DFT results

Formula, Space group, System, Method, Remark, Result, experiment
ordered RbAuSe0.5Te0.5, #38, "(010) slab, 3.5-Å-thick slab", DFT-LDA, "doubtful: the cells may differ in a second way, such as a distortion that only some of them made, so their differences needn't come from the stated change", EA 2.78 eV, -
NbVMoAl, Ama2, -, DFT-LDA, doubtful: it includes the strain energy of another functional's geometry, formation energy per atom -0.15 eV atom⁻¹, -
Cd3Zn2Se3Te2, P1, "In substituting for Zn (next to 3 Se and 1 Te), 1 in 6", r²SCAN, -, unit-cell parameter a 4.407 Å; lattice parameter b 6.118 Å; c lattice constant 11.50 Å; mean distance between the dopant and its 4 nearest neighbours 2.809 Å; relative change in volume per atom 2.524 %, -
Al2CoCrRh2Ti2, #115, "platinum atom occupying a rhodium lattice site (Pt_{Rh}) (site 1 of 2), on 1 of 8 sublattice sites", r²SCAN, -, unit-cell parameter a 4.254 Å; c lattice constant 6.092 Å; mean distance between the dopant and its 8 nearest neighbours 2.671 Å; relative change in volume per atom 0.172 %, -
Ga3SnV12, #47, "neutral vanadium-on-gallium antisite (site 2 of 2), cell size N_atoms = 32", r²SCAN, -, average outward displacement of the defect's nearest neighbors -0.022 Å; maximum host-atom displacement 0.060 Å, -
Al2Ru, #70, "beryllium atom occupying an aluminum lattice site (Be_{Al}), on 1 of 32 sublattice sites", r²SCAN, -, unit-cell parameter a 4.687 Å; lattice parameter b 7.950 Å; c lattice constant 8.785 Å; mean distance between the dopant and its 10 nearest neighbours 2.588 Å; relative change in volume per atom -0.771 %, -
Ag3Ni3TeO8, C2/m, "neutral O vacancy (next to 2 Ni and 1 Te), 30-atom cell", r²SCAN, -, average outward displacement of the defect's nearest neighbors 0.013 Å; maximum host-atom displacement 0.229 Å, -
MgO2Sn, #42, "neutral tin vacancy (V_{Sn}) (site 2 of 2), cell size N_atoms = 36", GGA-PBEsol, -, total spin magnetic moment of the cell 2 Bohr magnetons; maximum spin magnetic moment on a single atom 0.117 Bohr magnetons, -
BiClTe, #36, -, rVV10, -, directional harmonic mean hole mass ⟨1/m_h*⟩⁻¹ 0.662 m_0, -
CaTlSbCl6, P312, "neutral Cl vacancy, 27-atom cell", r²SCAN, -, total spin magnetic moment of the cell 0.999 Bohr magnetons; maximum spin magnetic moment on a single atom 0.354 Bohr magnetons, -
Si13Sn, #44, "arsenic atom occupying a silicon lattice site (As_{Si}) (site 1 of 7), on 1 of 26 sublattice sites", DFT-LDA, doubtful: it includes the strain energy of another functional's geometry, ΔE_sub 0.38 eV, -
Hf2Se8SnZr, #156, "antimony atom occupying a selenium lattice site (Sb_{Se}) (site 2 of 8), on 1 of 24 sublattice sites", vdW-DF2, doubtful, ΔE_sub 2.35 eV, -
Sn3Ge4, Cm, "neutral Sn vacancy (site 1 of 6), 42-atom cell, Ge-rich", r²SCAN+D3(BJ)+SOC, doubtful: it includes the strain energy of another functional's geometry, formation energy E_f 1.17 eV, -
AsAuSr, #109, "(110) slab, 7.7-Å-thick slab", HLE17, -, IP 4.60 eV, -
Al2As7GaIn4, #160, "neutral indium vacancy (V_{In}) (site 3 of 4), cell size N_atoms = 42", HSE, -, calculated E_gap (HOMO-LUMO) 0.000 eV; total spin magnetic moment of the cell 1 Bohr magnetons; maximum spin magnetic moment on a single atom 0.140 Bohr magnetons, -
Nb15Rh, #221, "zirconium atom occupying a niobium lattice site (Zr_{Nb}) (site 4 of 4), on 1 of 30 sublattice sites", r²SCAN, -, density of electronic states g(E) within roughly 0.4 eV on either side of the Fermi level 1.145 states/eV per atom, -
Cu2MoTi3, #123, "(110) slab, 4.4-Å-thick slab", EAM (force field), -, surface energy 1.64 J/m2, -
ordered Cd0.5Hg0.5Se0.5Te0.5, #160, "(11-20) slab, 6.7-Å-thick slab", r²SCAN, -, IP 5.49 eV, -
CoMoTa2, #123, "(110) slab, 4.5-Å-thick slab", SG4, -, electron work function 4.38 eV, -
lithium cuprate (Li2CuO2), #12, "selenium atom occupying an oxygen lattice site (Se_{O}), on 1 of 12 sublattice sites", r²SCAN0, doubtful, calculated maximum gap around the Fermi energy 3.381 eV, -
Rb2PdI6, I4/m, -, SevenNet-0 (machine-learned potential), doubtful, volume 41.7 Å^3/atom, Rb2PdI6 (Fm-3m): volume 38.87 Å³/atom (diffraction)
AuBa2P, #166, "(11-20) slab, 4.6-Å-thick slab", r²SCAN+D3(BJ), -, IP 3.23 eV, -
CdCu2S4Si, #121, -, DFT-LDA, -, bulk elastic modulus 92 GPa, -
Sc4Rh2Ga, R-3m, "Al substituting for Ga, 1 in 4", PET-MAD-S 1.6 (machine-learned potential), -, ΔE_sub 0.44 eV, -